Simulation summary

[HSE06, as a correction to r2SCAN] monoclinic ordered Hf0.5Zr0.5O2 (P21/c), (11-1) slab: ionisation energy by HSE06 = 8.43 eV, electron affinity by HSE06 = 3.06 eV
[HSE06, as a correction to r2SCAN+rVV10] Cu2InGaTe4 (I-4), (110) surface: ionisation energy by HSE06 = 5.16 eV, electron affinity by HSE06 at the most stable face = 3.94 eV
[HSE06, as a correction to r2SCAN+rVV10] tetragonal SrSmAlO4 (I4mm), (110) slab (remark: 4f levels left out): ionisation energy by HSE06 = 6.97 eV, electron affinity by HSE06 at the most stable face = 2.05 eV
[HSE06, as a correction to r2SCAN+rVV10] trigonal Mg2Al2Po5 (P-3m1), (0001) slab: ionisation energy by HSE06 = 4.35 eV, electron affinity by HSE06 = 4.09 eV
[HSE06, as a correction to r2SCAN+rVV10] Cu2BeSnTe4 (I-4), (100) surface (remark: a learned potential puts a cut that couldn't be used 0.11 J/m² lower): ionisation energy by HSE06 = 5.34 eV, electron affinity by HSE06 at the most stable face = 4.58 eV
[HSE06, as a correction to r2SCAN+rVV10] Hg3BeTe4 (P-43m), (100) surface: ionisation energy by HSE06 = 5.07 eV, electron affinity by HSE06 = 3.98 eV
[HSE06, as a correction to r2SCAN+rVV10] rhombohedral HgIn2Se2 (R-3m), (0001) slab: ionisation energy by HSE06 = 5.57 eV, electron affinity by HSE06 at the most stable face = 4.53 eV
[HSE06, as a correction to r2SCAN+rVV10] trigonal InGeTe3 (P-31m), (0001) slab: ionisation energy by HSE06 = 5.34 eV, electron affinity by HSE06 at the most stable face = 4.67 eV
[HSE06, as a correction to r2SCAN+rVV10] CdIn4Sb4Se (Cm), (30-2) surface: ionisation energy by HSE06 = 4.94 eV, electron affinity by HSE06 at the most stable face = 4.28 eV
[HSE06, as a correction to r2SCAN+rVV10] orthorhombic CdSiN2 (Pna21), (100) slab: ionisation energy by HSE06 = 6.00 eV, electron affinity by HSE06 = 3.14 eV
[HSE06, as a correction to r2SCAN+rVV10] monoclinic BiInO4 (P2/c), (11-1) slab (remark: about 0.7 eV less on a face of like energy; a learned potential puts a cut that couldn't be used 0.18 J/m² lower): ionisation energy by HSE06 = 8.82 eV, electron affinity by HSE06 at the most stable face = 7.37 eV
[HSE06, as a correction to r2SCAN+U+rVV10] cubic NiO, (100) slab: ionisation energy by HSE06 = 5.73 eV, electron affinity by HSE06 at the most stable face = 1.19 eV; vs expt.: NiO (Fm-3m): ionisation energy = 5.4 eV, electron affinity = 1.8 eV
[HSE06, as a correction to r2SCAN+rVV10] chalcopyrite BeGeAs2, (110) slab: ionisation energy by HSE06 = 5.31 eV, electron affinity by HSE06 at the most stable face = 4.09 eV
[HSE06, as a correction to r2SCAN+rVV10] Ba4Bi2O (I4/mmm), (100) surface, atoms: as cut: ionisation energy by HSE06 = 3.32 eV, electron affinity by HSE06 = 2.26 eV
[HSE06, as a correction to r2SCAN+rVV10] monoclinic BaSn2Br6 (P21/c), (101) slab: ionisation energy by HSE06 = 6.72 eV, electron affinity by HSE06 at the most stable face = 2.92 eV
[HSE06, as a correction to r2SCAN+rVV10] orthorhombic PtGeS (Pca21), (100) slab: ionisation energy by HSE06 = 5.95 eV, electron affinity by HSE06 = 4.53 eV
[HSE06, as a correction to r2SCAN+rVV10] Zn4TeSe3 (P-43m), (110) surface: ionisation energy by HSE06 = 6.03 eV, electron affinity by HSE06 at the most stable face = 3.86 eV
[HSE06, as a correction to r2SCAN+rVV10] LiNbO3-type MgSnO3, (11-20) slab, against: GaN: ionisation energy by HSE06 = 9.05 eV, electron affinity by HSE06 = 4.84 eV
[HSE06, as a correction to r2SCAN+rVV10] orthorhombic Cu3TaTe2S2 (Cmm2), (110) slab: ionisation energy by HSE06 = 4.72 eV, electron affinity by HSE06 at the most stable face = 2.87 eV
[HSE06, as a correction to r2SCAN+rVV10] orthorhombic Bi2S3 (Pnma), (010) slab, atoms: as cut: ionisation energy by HSE06 = 5.71 eV, electron affinity by HSE06 = 3.84 eV
[HSE06, as a correction to r2SCAN+rVV10] SbSe2 (C2/m), (001) surface: ionisation energy by HSE06 = 5.05 eV, electron affinity by HSE06 = 3.97 eV
[HSE06, as a correction to r2SCAN+rVV10] orthorhombic GeS2 (Fdd2), (111) slab: ionisation energy by HSE06 = 7.08 eV, electron affinity by HSE06 at the most stable face = 3.55 eV
[HSE06, as a correction to r2SCAN+rVV10] monoclinic Ti3SnO8 (P2), (001) slab: ionisation energy by HSE06 = 8.25 eV, electron affinity by HSE06 = 4.21 eV
[HSE06, as a correction to r2SCAN+rVV10] trigonal Lu2O2S (P-3m1), (01-11) slab: ionisation energy by HSE06 = 6.11 eV, electron affinity by HSE06 = 1.91 eV
[HSE06, as a correction to r2SCAN+rVV10] rhombohedral Al4C3 (R-3m), (11-20) slab: ionisation energy by HSE06 = 5.00 eV, electron affinity by HSE06 = 2.84 eV
[HSE06, as a correction to r2SCAN+rVV10] monoclinic ordered Hg0.5Cd0.5O (C2/m), (11-1) slab: ionisation energy by HSE06 = 5.95 eV, electron affinity by HSE06 = 3.99 eV
[HSE06, as a correction to r2SCAN+rVV10] orthorhombic Ag2CdGeS4 (Pmn21), (010) slab, atoms: as cut: ionisation energy by HSE06 = 5.55 eV, electron affinity by HSE06 = 3.68 eV
[HSE06, as a correction to r2SCAN] triclinic Ca3Al3N5 (P-1), (001) slab, atoms: as cut: ionisation energy by HSE06 = 6.39 eV, electron affinity by HSE06 = 2.56 eV
[HSE06, as a correction to r2SCAN+rVV10] monoclinic Ga2O3, (100) slab: ionisation energy by HSE06 = 8.07 eV, electron affinity by HSE06 at the most stable face = 3.82 eV; vs expt.: electron affinity = 4 eV (single crystal, (100) face, photoemission spectroscopy)
[HSE06, as a correction to r2SCAN+rVV10] triclinic ordered Sb2Se0.75S2.25 (P-1), (001) slab: ionisation energy by HSE06 = 5.52 eV, electron affinity by HSE06 = 3.89 eV
[HSE06, as a correction to r2SCAN+rVV10] rhombohedral LiNbF6 (R-3), (01-12) slab: ionisation energy by HSE06 = 12.06 eV, electron affinity by HSE06 at the most stable face = 4.45 eV
[HSE06, with the vacuum from r2SCAN+rVV10] tetragonal CaYAlO4 (I4mm), (110) slab: ionisation energy by HSE06 = 7.31 eV, electron affinity by HSE06 = 2.18 eV